Computed values

r2SCAN predicts that Hf2Ni2Pd3Pt in Cm has a density ρ of 13.83 g/cc, a formation energy with respect to competing phases of 21 meV/atom, a cohesive energy of 5.80 eV/atom and a D(EF) of 0.14 per eV per atom.
r²SCAN+rVV10 predicts that CaTe in P63/mmc has a calculated VBM–CBM gap of 1.95 eV. As measured, CaTe (Fm-3m) has an optical gap of 4.1 eV.
r²SCAN+rVV10 predicts that the (001) Li2CdSnSe4 surface in I-42m has a specific surface energy of 0.48 J m⁻².
r²SCAN+rVV10 gives Li2PdSn in F-43m a formation energy per atom of -0.58 eV/atom.
r2SCAN gives ScRe3N6 in P6_3/mcm a bulk modulus B0 of 220 GPa.
r2SCAN predicts that Zr3TlC2 in P6_3/mmc has an atomic volume of 16.7 Å³ per atom.
r²SCAN+rVV10 gives the (100) HgCd3S4 surface in P-43m a specific surface energy of 0.53 J m⁻².
r2SCAN predicts that Li6Mg6In6Te17Se in P1 has an E of 31 GPa.
the study of doping limits (r²SCAN+rVV10, against HSE06's band edges) predicts that CsGaSb4Si2Se12 in I-42d has an n-type doping limit below the CBM of 1.30 eV, a p-type dopability limit above the valence band edge of 1.23 eV and a lower of the n-type and p-type doping limits of 1.23 eV.
r²SCAN+rVV10 gives the (102) TaOI3 surface in P2_1/m a specific surface energy of 0.12 J m⁻².
r2SCAN gives SnGe2Si in Cmcm a total magnetic moment per atom of 0.00 μ_B/atom.
r²SCAN+U+rVV10 predicts that Cr3Ge2O7Cl3 in R3m has a highest magnetic moment on any atom of 2.35 μ_B, a net magnetization of 0.00 T and a FM stabilisation energy against the most favourable competing order of -25 meV per magnetic atom.
r2SCAN predicts that the (01-12) surface of SrZr2ON2 in P-3m1 has a specific surface energy of 1.03 J m⁻².
HSEsol gives Cs2SiAs2 in P4_2/mcm an atomic volume of 35.0 Å³ per atom. Experimentally, Cs2SiAs2 (Ibam) has a volume of 35.06 Å³/atom (diffraction).
r²SCAN, with faces that a learned potential relaxed and DFT didn't predicts that Sc13Ge16 in Cmcm has a 5 nm particle formation energy from slabs optimized with a machine learning potential rather than DFT of -0.598 eV/atom.
PBEsol gives LiCu3 in P6_3/mmc a shear elastic modulus of 47 GPa and an E of 123 GPa.